Simulation summary

| Compound | Space group | System | Method | Remark | Result | lab value |
|---|---|---|---|---|---|---|
| rhombohedral Ba1 F2 Sr1 | R3̄m | at the lattice parameters of BaCaF₂ | HSE06 | - | computed band gap 0.00 eV | - |
| D019 Fe₃Sn | - | shear strain of +1.8% between the [112̄0] and [0001] directions | r²SCAN | - | net moment 2.00 μB/atom | Fe3Sn (P63/mmc): net moment 1.7 μB/atom (at 2 K, by SQUID magnetometry, on a single crystal) |
| orthorhombic Ni2 Pd1 Pt1 V2 | Pmm2 | - | HSE06 | - | density of states within about 0.2 eV of the Fermi level 0.583 states/eV per atom | - |
| Ag2Zn2In2Te3Se3 | P1 | - | HLE17 | doubtful | hole mass (harmonic mean over directions) 0.834 m_e | - |
| rhombohedral Br2 H1 K1 | R3̄m | at the lattice parameters of KHCl₂ | r²SCAN | - | mean distance to the nearest neighbour 2.025 Å; mean distance from the Br site to its first shell of neighbours 1.663 Å | - |
| rhombohedral In2 N1 P1 | R3m | - | vdW-DF-C09 | - | volume 20.7 Å³/atom | - |
| trigonal Hf2 Nb1 Se2 Te4 | P3m1 | +1% [112̄0] uniaxial strain | rVV10 | - | volume 28.3 Å³/atom | - |
| gamma-tellurium dioxide | - | - | r²SCAN | - | volume 15.8 Å³/atom | volume 15.23 Å³/atom (diffraction) |
| triclinic As4 Au4 Ge1 Sn3 | P1 | - | rev-vdW-DF2 | doubtful: it includes the strain energy of another functional's geometry | energy of mixing from AuSnAs and AuGeAs in the C2 structure 8.342 meV/atom | - |
| B19 TiAu | - | +1.5% isotropic strain within the (001) plane | r2SCAN+SOC | - | largest spin moment on one atom 0.904 μB; largest orbital moment on one atom, in size 0.004 μB | unstrained TiAu (orthorhombic Pmma): ordered moment 0.15 μB (for Ti, neutron diffraction) |
| tetragonal Ba1 Bi1 Ca2 P1 | P4mm | - | PET-MAD-S 1.6 (machine-learned potential) | without LO-TO splitting | top optical phonon 310 cm-1 | - |
| orthorhombic Al2 Ga1 P3 | Imm2 | +2% isotropic strain within the (001) plane | PET-MAD-S 1.6 (machine-learned potential) | - | energy relative to the unstrained cell 6.133 meV/atom; mean in-plane stress, positive in tension 2.353 GPa | - |
| tetragonal As1 Br2 Cl4 Na1 Rb2 | I4/mmm | - | PET-MAD-S 1.6 (machine-learned potential) | - | volume 29.7 Å³/atom | - |
| high-temperature tetragonal niobium oxide phosphate | - | - | PBEsol | - | energy of formation -2.54 eV/atom | - |
| rock-salt YN | Fm-3m | +1% biaxial strain in the (001) plane | r²SCAN | without LO-TO splitting | top optical phonon 230 cm-1 | - |
| 3R-molybdenum disulphide | - | [0001] axis strained by +3%, remaining dimensions unchanged | r2SCAN+rVV10 | - | energy relative to the unstrained cell 1.529 meV/atom; uniaxial stress, positive in tension 1.061 GPa | - |